Mg2Nb2S7 in C2/m
functional: MS1
calculated Eg: 0.88 eV

3R-TaS2 in R3m, -1% biaxial strain in the (0001) plane
functional: rev-vdW-DF2
remark: without LO-TO splitting
highest optical phonon frequency at Γ: 403 1/cm
measured: unstrained TaS2 (2H, P63/mmc): highest zone-centre phonon = 404 cm⁻¹ (single crystal, 300 K, Raman spectroscopy)

Au2GeSiS4 in Fmm2
functional: r²SCAN
density ρ: 6.164 g/cc
average distance from each atom to its closest neighbor: 2.255 Å
lattice parameter along the a axis: 7.068 Å
b lattice parameter: 8.701 Å
⟨d⟩ from the Au site to its 4 NNs: 2.547 Å

HfV5W2 in I4/mmm
functional: HISS
mean atomic volume: 14.7 Å³/atom

WReS3Se in P3m1
functional: vdW-DF2
mean atomic volume: 21.0 Å³/atom

Ti2PtAl3 in R-3m
functional: SevenNet-0 (machine-learned potential)
ΔHf: -0.74 eV per atom

ordered In0.75Al0.25P0.75Sb0.25 in R3m, +3.38% shear strain between [0001] and [11-20]
functional: PET-OMat-S (machine-learned potential)
remark: without LO-TO splitting
highest optical phonon frequency at Γ: 338 1/cm

K4Au4Se2TeS in Imm2
functional: GGA-PBEsol
mean atomic volume: 29.8 Å³/atom

SbInF6 in R-3
functional: WC
lowest q = 0 optical phonon frequency ν_opt (minus sign if imaginary): 73.12 1/cm

PtAg3 in Pm-3m, at 2 GPa
functional: SCAN
average vF: 9.186 10⁵ m/s

IrSnTe in P21/c
functional: HSE
calculated direct band gap: 0.888 eV

ordered PbS0.25Se0.5Te0.25 in P4/mmm, +1% biaxial strain in the (001) plane
functional: AM05
mean atomic volume: 30.0 Å³/atom

HfZrRuZn in I4/mmm
functional: GGA-PBEsol
ΔHf: -0.45 eV per atom

BaLaIr in P3m1
functional: r²SCAN
ΔHf: -0.46 eV per atom

NbNiGe in P63mc
functional: GGA-PBEsol
compression modulus: 184 GPa

BaCd2AgSi in I4mm
functional: SOGGA
average DOS within approximately ±0.2 eV of the Fermi level: 0.364 states/eV per atom

Cs4AuCuAs2 in C2/m, -1.5% uniaxial strain along [100]
functional: PET-MAD-S 1.6 (machine-learned potential)
mean atomic volume: 35.9 Å³/atom

KAgF6 in R-3m, at 1.5 GPa
functional: LDA
average ε∞: 3.254
polarization-averaged long-wavelength refractive index: 1.804

ordered In0.2Ga0.2Al0.6N in Imm2
functional: HSE
calculated direct band gap: 3.214 eV

ZnScTlSSe3 in P1
functional: HSE
calculated Eg: 1.96 eV

CaMoN2 in P63/mmc
functional: optPBE-vdW
lowest q = 0 optical phonon frequency ν_opt (minus sign if imaginary): 113.6 1/cm

ordered AsSbS1.5Te1.5 in R-3m
functional: rVV10
lowest q = 0 optical phonon frequency ν_opt (minus sign if imaginary): -129.3 1/cm

YMgNS in R-3m
functional: r2SCAN+D3(BJ)
ΔHf: -1.45 eV per atom

InMnSn in P4/nmm
functional: HSE
net spin moment: 1.39 μB/atom

Ti3RhMn2 in P4/mmm
functional: LDA
average DOS within approximately ±0.4 eV of the Fermi level: 0.755 states/eV per atom
largest local magnetic moment (spin contribution): 0.000 μ_B

BeCd3SeTe3 in P3m1
functional: GGA-PBEsol
remark: doubtful
average ε∞: 8.222
lattice thermal conductivity at 300 K, averaged over x, y and z: 3.523 W m-1 K-1
lattice thermal conductivity perpendicular to the c axis at 300 K: 3.797 W m-1 K-1
c-axis lattice thermal conductivity at 300 K: 2.975 W m-1 K-1
mean κ_lat of the monoisotopic crystal at T = 300 K: 3.593 W m-1 K-1
polarization-averaged long-wavelength refractive index: 2.868

Y2HfN3 in P-3m1
functional: HSE
remark: without LO-TO splitting
highest optical phonon frequency at Γ: 523 1/cm

Cs2KCo3Se6 in C2/m, -1.2% biaxial strain in the (100) plane
functional: HSE
maximum distance from Se to its first-shell neighbors: 2.488 Å
relative change in the (100) interplanar spacing: 0.983 %

Ca4GeS5 in I4, at 2 GPa
functional: r²SCAN
calculated Eg: 2.28 eV

Zr2TiVN4 in I4/mmm, on the lattice of Zr2TiNbN4
functional: r²SCAN
remark: doubtful
calculated Eg: 0.00 eV

ZnGa2Se2 in R-3m
functional: GGA-PBEsol
remark: doubtful
lowest q = 0 optical phonon frequency ν_opt (minus sign if imaginary): 15.96 1/cm
average ε∞: 11.15
polarization-averaged long-wavelength refractive index: 3.339

Au2CaSiSe2Te2 in C2
functional: GGA-PBEsol
remark: without LO-TO splitting
highest optical phonon frequency at Γ: 398 1/cm